r2SCAN+U gives orthorhombic CuPdO2 in Pmna a highest vibration at Γ, without the longitudinal shift of 642 cm⁻¹.

r2SCAN+U predicts that hexagonal Cu3Ga2AlO6 in P6_3/mcm has a highest vibration at Γ, without the longitudinal shift of 778 cm⁻¹, a share of the strongest infrared line in the strength of all of 35 %, a strength of the strongest infrared line of 2329 km/mol per formula unit and a strength per volume of all the infrared lines of 52.97 km/mol per Å³.

r2SCAN meta-GGA predicts that Co5B16 in Pmma has a highest vibration at Γ, without the longitudinal shift of 1088 cm⁻¹, a lowest optical vibration of 78 cm⁻¹ and a root-mean-square frequency of the vibrations of 590 cm⁻¹.

r2SCAN meta-GGA predicts that hexagonal rubidium chloride in P6_3/mmc has a highest vibration at Γ, without the longitudinal shift of 159 cm⁻¹, a share of the strongest infrared line in the strength of all of 64 %, a strength of the strongest infrared line of 97 km/mol per formula unit, a strength per volume of all the infrared lines of 2.12 km/mol per Å³ and a frequency of the strongest infrared line of 116 cm⁻¹. In the lab, RbCl (Fm-3m) shows a highest zone-centre phonon of 118 cm⁻¹ (film, far-infrared transmission).

r2SCAN meta-GGA predicts that tetragonal Hf15SiO32 in I-42m (window: 120 400) has a highest vibration at Γ, without the longitudinal shift of 878 cm⁻¹.

r2SCAN meta-GGA gives monoclinic La3Lu5Pd4 in Pm a highest vibration at Γ, without the longitudinal shift of 139 cm⁻¹, a lowest optical vibration of 40 cm⁻¹ and a frequency of La in step with its own copies of 93 cm⁻¹.

r2SCAN meta-GGA predicts that orthorhombic DyNiB4 in Pbam has a highest vibration at Γ, without the longitudinal shift of 923 cm⁻¹, a lowest optical vibration of 90 cm⁻¹ and a root-mean-square frequency of the vibrations of 510 cm⁻¹.

r2SCAN meta-GGA gives trigonal rubidium dimolybdate in P-3m1 a highest vibration at Γ, without the longitudinal shift of 972 cm⁻¹.

r2SCAN+rVV10 gives triclinic OsN3F2 in P-1 a highest vibration at Γ, without the longitudinal shift of 2209 cm⁻¹, a scattering efficiency of the strongest Raman line between 120 and 400 cm⁻¹ of 185.9 10⁻⁹ per cm and steradian, a share of the strongest Raman line between 120 and 400 cm⁻¹ in the spectrum's area of 6 % and a scattering efficiency of all the Raman lines between 120 and 400 cm⁻¹, longitudinal ones aside of 407.1 10⁻⁹ per cm and steradian.

r2SCAN meta-GGA predicts that marcasite-type RuP2 in Pnnm has a highest vibration at Γ, without the longitudinal shift of 507 cm⁻¹, a share of the strongest infrared line in the strength of all of 42 %, a strength of the strongest infrared line of 1128 km/mol per formula unit, a strength per volume of all the infrared lines of 60.75 km/mol per Å³ and a frequency of the strongest infrared line of 271 cm⁻¹.

r2SCAN+U gives orthorhombic barium cuprate in Cmcm a highest vibration at Γ, without the longitudinal shift of 572 cm⁻¹, a share of the strongest infrared line in the strength of all of 27 %, a strength of the strongest infrared line of 615 km/mol per formula unit and a strength per volume of all the infrared lines of 33.91 km/mol per Å³.

r2SCAN meta-GGA gives triclinic Sc7Ti4N12 in P-1 a highest vibration at Γ, without the longitudinal shift of 678 cm⁻¹.